Computed values

compound	space group	case	functional	remark	result	experimental value
vanadium ruthenium oxide VRuO3	P-1	-	SevenNet-0 (machine-learned potential)	-	volume 10.6 Å³ per atom	-
BeHgS2	I-42d	(110) surface, 7.7 Å film	TASK	-	electron affinity 3.38 eV	-
vanadium sulfide V5S4	I4/m	Sn substitutional on vanadium (Sn_V) (7-fold site), 1 of 15 replaced	LDA	-	density of states within about 0.4 eV of the Fermi level 0.743 states/eV per atom	-
Al2 As3 B3 Sb2	Imm2	(010) face, 3.7-Å-thick slab	r2SCAN	doubtful: the cells may differ in a second way, such as a distortion that only some of them made, so their differences needn't come from the stated change	work function 4.88 eV	-
GeSb2Te4	R3m	Cl substituting for Te (next to 6 Sb), 1 in 28	r2SCAN	doubtful: it includes the strain energy of another functional's geometry	substitution energy -0.39 eV	-
As2 Nb1 Si2 Zr1	P4mm	Hf substitutional on Zr (Hf_Zr), 1 of 4 replaced	PBEsol	-	density of states within about 0.4 eV of the Fermi level 0.272 states/eV per atom	-
SnSi3CGe3	Amm2	In substituting for Si (4-fold site), 1 in 12	PBEsol	-	density of states within about 0.4 eV of the Fermi level 0.262 states/eV per atom	-
Nb-Ir-Sn compound Nb6IrSn	Pm-3	As substitutional on Sn (As_Sn), 1 of 4 replaced	HSE06	doubtful: it includes the strain energy of another functional's geometry	substitution energy -0.80 eV	-
scandium selenide Sc2Se	P-3m1	I substitutional on Se (I_Se), 1 of 9 replaced	HSE06	-	density of states within about 0.4 eV of the Fermi level 0.839 states/eV per atom	-
platinum tin selenide PtSnSe	Pca2_1	(100) face, 6.3-Å-thick slab	HSE06	-	electron affinity 4.19 eV	-
Co-Ga-Al compound Co6GaAl5	Cmmm	-	LDA	-	density of states within about 0.4 eV of the Fermi level 0.525 states/eV per atom	-
RuRh2Al3	P4/mmm	Zn substituting for Al (8-fold site), 1 in 12	PET-OMat-S (machine-learned potential)	-	substitution energy 1.33 eV	-
Ba2 Cu1 Li1 Se6 Y2	Pm	-	PBEsol	-	formation energy -1.72 eV per atom	-
Cd1 Co1 O1 S1	-	(100) film, ~11 Å thick, indexed on the ordered crystal's axes	PBEsol+DMFT	-	largest lasting moment of a d shell in the paramagnet 2.632 μB; largest instantaneous moment of a d shell 2.700 μB	-
O1-NiO2	P-3m1	Te substitutional on Ni (Te_Ni), 1 of 9 replaced	rVV10+U	-	net spin moment of the cell 2.004 μB; largest spin moment on one atom 0.861 μB	-
Sn2Ge7Si7	Pm	Sb substituting for Sn (next to 3 Ge and 1 Si), 1 in 4	PET-OMAD-S (machine-learned potential)	-	substitution energy 0.38 eV	-
francium scandium silver chloride Fr2ScAgCl6	Fm-3m	(110) face, 11.0-Å-thick slab	HSE06	-	calculated smallest direct gap 4.565 eV	-
orthorhombic CuGeO3	Pmma	Na substitutional on Ge (Na_Ge), 1 of 6 replaced	LAK	not the ground state	calculated widest gap near the Fermi level 0.207 eV; calculated gap between filled and empty levels 0.000 eV	undoped CuGeO3 (Pmma): optical gap = 3.5 eV (roughly, at an unstated temperature, from the absorption edge)
ordered ZnS0.25Te0.25Se0.5	Pm	-	LDA (VWN)	-	calculated band gap 0.62 eV	-
Mo-W-Al compound MoW6Al	C2/m	-	r2SCAN	-	lattice constant a 7.729 Å; lattice constant b 4.468 Å; lattice constant c 7.717 Å; density 16.21 g/cm³; mean distance to the nearest neighbour 2.703 Å; mean distance from Mo to its 8 nearest neighbours 2.711 Å	-
Rh-Co-Ni compound RhCo5Ni	Cm	-	PBEsol	-	density of states within about 0.4 eV of the Fermi level 1.238 states/eV per atom; spin polarisation near the Fermi level -48.38 %; largest spin moment on one atom 1.750 μB	-
ordered Sn0.25Ge0.75	Cmcm	(001) face, 4.2-Å-thick slab passivated with hydrogen	optB88-vdW	-	electron affinity 3.64 eV	-
potassium lutetium tungsten oxide KLuW2O8	C2/c	neutral O-site vacancy (V_O) (site 4 of 4), supercell size: 24 atoms	r2SCAN	-	largest shift of a host atom 0.164 Å	-
barium yttrium oxide Ba3Y4O9	R3	-	PBEsol	-	volume 16.7 Å³ per atom	-
S3 Sb2	P2_1/c	sheet, 4-layer	HSE06+D3	-	mean distance to the nearest neighbour 2.444 Å; height between the outermost atoms 18.08 Å; mean spacing of the layers 5.087 Å	-
Co6 Ge4 Hf1 Si2	P312	Ga substitutional on Ge (Ga_Ge) (site 1 of 3), 1 of 12 replaced	r2SCAN+rVV10	-	substitution energy -0.11 eV	-
magnesium zinc sulfide MgZn6S7	R3m	neutral Zn-site vacancy (V_Zn) (site 3 of 6), supercell size: 42 atoms	r2SCAN	-	mean outward shift of the defect site's first shell of neighbours -0.012 Å; largest shift of a host atom 0.072 Å	-
magnesium cadmium zinc oxide Mg3CdZn3O7	Cm	neutral Cd-on-Mg antisite defect (Cd_Mg) (site 1 of 3), 28-atom supercell, elemental reference states	r2SCAN+rVV10	-	formation energy 3.57 eV	-
rubidium chloride RbCl	R3m	Se substitutional on Cl (Se_Cl) (site 2 of 2), 1 of 14 replaced	ωB97X	doubtful: differences from other cells or methods may come from unequal k-meshes, smearings or other settings	largest spin moment on one atom 0.529 μB	-
barium lanthanum copper selenide BaLaCuSe3	Pnma	Ca substitutional on La (Ca_La), 1 of 8 replaced	PBEsol	-	substitution energy 1.47 eV	-
Ge1 Ni3 Si1	P-6m2	(11-20) face, 7.6-Å-thick slab	r2SCAN	-	surface energy 1.68 J/m²	-
Ta-Pd-Zn compound TaPd2Zn	P4/mmm	(110) face, 8.0-Å-thick slab	r2SCAN+SOC	-	density of states within about 0.2 eV of the Fermi level 0.627 states/eV per atom	-